DFT results

With PBEsol, we obtain for the (110) surface of orthorhombic tridymite (SiO2) (C2221) (13.2 Å film) an electron affinity of 5.0 eV. When SiO2 (phase not stated) is measured, the electron affinity is 0.9 eV.
Calculations on Al4AsP3 (P-43m) with PBEsol yield a hole mass (harmonic mean over directions) of 0.325 m_e, a shear modulus (Hill average) of 44.12 GPa, a Young's modulus (Hill average) of 112.5 GPa, a highest zone-centre vibration of the computed cell of 423.2 cm⁻¹, an energy of mixing from AlP and AlAs in the F-43m structure of 5.259 meV/atom and a Poisson's ratio (Hill average) of 0.275.
Calculations on orthorhombic CoIrSi2 (cobalt iridium silicide) (Pmn21, no. 31) with PBE+rVV10L yield a density of states within about 0.4 eV of the Fermi level of 0.438 states/eV per atom and an energy of mixing from IrSi and CoSi in the Pnma structure of 12.54 meV/atom.
With r2SCAN, we obtain for a (100)-oriented surface of beta-Ga2O3 (d_slab = 17.9 Å) a computed band gap of 2.9 eV. Experimentally, bulk Ga2O3 (β, C2/m) has an optical gap of 4.7 eV (single crystal, (100) face, UV transmission).
With PET-OMAD-S (machine-learned potential), we obtain for monoclinic GeSi2N4 (P21/m, no. 11) a formation energy of -0.9 eV/atom.
With PBEsol, we obtain for a (001)-oriented film of CuAl5 intermetallic (slab thickness ca. 13 Å, Miller indices {111} referred to the underlying cubic lattice) a work function of 4.2 eV.
With rev-vdW-DF2, we obtain for a Se-on-I substitution (Se_I) in hexagonal MoPI (P63mc, no. 186) (site fraction 1/8) a substitution energy of -1.0 eV.
With PBE, we obtain for monoclinic ordered AlAs0.5Sb0.5 (Cm, no. 8) a lattice constant a of 7.319 Å, a lattice constant b of 4.226 Å, a lattice constant c of 7.334 Å, a density of 3.891 g/cm³, a mean distance to the nearest neighbour of 2.540 Å and a mean distance from As to its 4 nearest neighbours of 2.537 Å.
Calculations on a free-standing 2D crystal of 3R-NbS2 (2-layer slab) with PBE+D3(BJ) yield a work function of 6.1 eV.
Calculations on a (11-20)-oriented surface of rhombohedral CdSiN2 (R3m, no. 160) (d_slab = 4.8 Å) with MACE-MPA-0 (machine-learned potential) yield a surface energy of 0.7 J/m2.
Calculations on a neutral Ti vacancy in 1T-TiS2 (P-3m1) (under +1.5% of biaxial strain in the (0001) plane, 27-atom cell) with PBE+D3(BJ) yield a density of states within about 0.4 eV of the Fermi level of 0.399 states/eV per atom.
With MACE-MPA-0 (machine-learned potential), we obtain for the (010) surface of PdIn2 (I4/mmm) (9.1 Å film) a surface energy of 0.5 J/m2.
With MACE-MPA-0 (machine-learned potential), we obtain for orthorhombic FeCoNi2 intermetallic (Pmmm, no. 47) a formation energy of 0.0 eV/atom.
With PBE, we obtain for a (11-20)-oriented surface of 2H-ZnS (d_slab = 5.8 Å) an electron affinity of 3.5 eV. In the lab, ZnS (phase not stated) shows an electron affinity of 3.9 eV (300 K).
Calculations on a (100)-oriented surface of tetragonal PdPt intermetallic (P4/nmm, no. 129) (d_slab = 8.2 Å) with EAM (force field) yield a surface energy of 2.1 J/m2.
With LDA, we obtain for the (110) surface of In (Im-3m) (13.1 Å film) a work function of 3.9 eV. Experimentally, In (tetragonal, I4/mmm) has a work function of 4.12 eV.
Calculations on rhombohedral GaFe3O6 (gallium iron oxide) (R3, no. 146) with PET-OMat-S (machine-learned potential) yield a bulk modulus of 188 GPa.
Calculations on a (110)-oriented surface of orthorhombic SiCO4 (C2221, no. 20) (d_slab = 4.5 Å) with RPBE yield an ionization potential of 8.1 eV.
With PBE, we obtain for a (100)-oriented film of RbGaF4 (rubidium gallium fluoride) (roughly 7 angstroms thick, using the ordered phase's crystallographic axes, outermost fluorine atoms replaced by bromine) an ionization potential of 7.0 eV.
With PBE, we obtain for the (11-20) surface of ZnGeN2 (R3m) (8.1 Å film) an ionization potential of 5.5 eV.
Calculations on a (10-10)-oriented surface of trigonal ZrV2N3 (zirconium vanadium nitride) (P-3m1, no. 164) (d_slab = 10.5 Å) with PBEsol yield a work function of 4.3 eV.
Calculations on a (0001)-oriented surface of trigonal Li2MnO2 (lithium manganese oxide) (P-3m1, no. 164) (d_slab = 5.2 Å) with PBEsol yield an ionization potential of 1.7 eV.
Calculations on a (100)-oriented film of TiO2 (titanium oxide) (thickness of about 9 Å, with substitution of the outermost O by Se) with PBE (remark: doubtful) yield a density of states within about 0.2 eV of the Fermi level of 0.343 states/eV per atom.
Calculations on a (110)-oriented surface of rock-salt PbTe (d_slab = 18.2 Å) with r2SCAN+rVV10 yield a computed band gap of 0.9 eV. Experiment gives bulk PbTe (rock salt, Fm-3m) a band gap of 0.19 eV (4 K, earlier experiment).
With PBE, we obtain for a sheet of In8Se4Te3S (remark: doubtful: the cell and its end members may not have kept one structure) an energy of mixing from In2SeS and In2SeTe as such sheets of -1.414 meV/atom.
With r2SCAN+rVV10, we obtain for Cs2MnTe2 (C2/c) a largest spin moment on one atom of 4.350 μB.
Calculations on neutral interstitial O (O_i) in monoclinic ZrTa4C5 (zirconium tantalum carbide) (C2/m, no. 12) (30-atom supercell, referenced to the pure elements) with r2SCAN yield a formation energy of 1.5 eV.
With LDA, we obtain for a (110)-oriented surface of B2 CoAl (Pm-3m, no. 221) (d_slab = 7.9 Å) a work function of 5.1 eV.
Calculations on a neutral Nb vacancy in NbO (Pm-3m) (24-atom cell, Nb-rich) with PBEsol yield a formation energy of 2.0 eV.
With PET-OMat-S (machine-learned potential), we obtain for TiTaRuCo (P4mm) a shear modulus (Hill average) of 74.47 GPa, a Young's modulus (Hill average) of 198.8 GPa, an elastic constant C11 of 300.3 GPa, an elastic constant C12 of 132.8 GPa, an elastic constant C13 of 165.2 GPa and an elastic constant C33 of 282.4 GPa.
With PBEsol, we obtain for a neutral Nb vacancy defect (Vac_Nb) in trigonal NbSi2 (niobium silicide) (P3212, no. 153) (27-atom host supercell) (remark: doubtful: the average over energy may be far from the value at the Fermi level itself, and can even change the other way) a density of states within about 0.4 eV of the Fermi level of 0.333 states/eV per atom.
Calculations on a (11-20)-oriented surface of trigonal Ga3NAs2 (P3m1, no. 156) (d_slab = 7.5 Å) with PBEsol yield a computed smallest direct gap of 0.813 eV.